compound; space group; case; theory; result; measured
O3-NaTiO₂; -; -; r2SCAN; enthalpy of formation -2.70 eV/atom; -
CsXeF7; P213; -; r2SCAN; "hydrostatic charge constant (dh) 0.0 pC/N; largest shear piezoelectric strain constant 9.1 pC/N; maximum thickness-shear electromechanical coupling coefficient k² 1.0 %"; -
YGa₂ intermetallic; P6/mmm; -; r2SCAN; "lowest optical phonon frequency ω_opt(Γ) 51 cm⁻¹; ω_max(Γ) without LO-TO splitting 275 cm⁻¹"; -
barium calcium titanium oxide Ba₂CaTi₃O₉; Amm2; -; HSE06; calculated direct band gap 4.12 eV; -
lithium hexafluorobismuthate; R3̄; -; r2SCAN; volume per atom 13.2 Å^3/atom; volume = 13.55 Å³/atom (diffraction)
GaAl₂AsS₃; Pmm2; -; r2SCAN+rVV10 with independent particles and HSE06's gap; "IPA optical dielectric constant 5.68; V-number 16.1; variation of the optical absorption onset with polarisation 0.52 eV; maximum theoretical power conversion efficiency (PCE) of a solar absorber layer 500 nm thick 2.1 %; absorption coefficient at 589 nm 0.00 per μm"; -
ScZnGeP; P4/nmm; wavelength: 1550, thickness: 10; PBEsol; "lowest of the three principal plasma energies 3.10 eV; reflectivity at 1550 nm 69 %; −Re(ε)/Im(ε) at a wavelength of 1550 nm 0.24; L* 79; a* (CIE 1976 L*a*b*) 1; CIE b* 0.00"; -
TiP-type ZrAs; P63/mmc; -; r2SCAN+rVV10; "crystal density 6.79 g/cm^3; decomposition energy (negative if stable) -210 meV per atom; crystal binding energy relative to isolated atoms 5.87 eV/atom; DOS at the Fermi level 0.33 per eV per atom"; -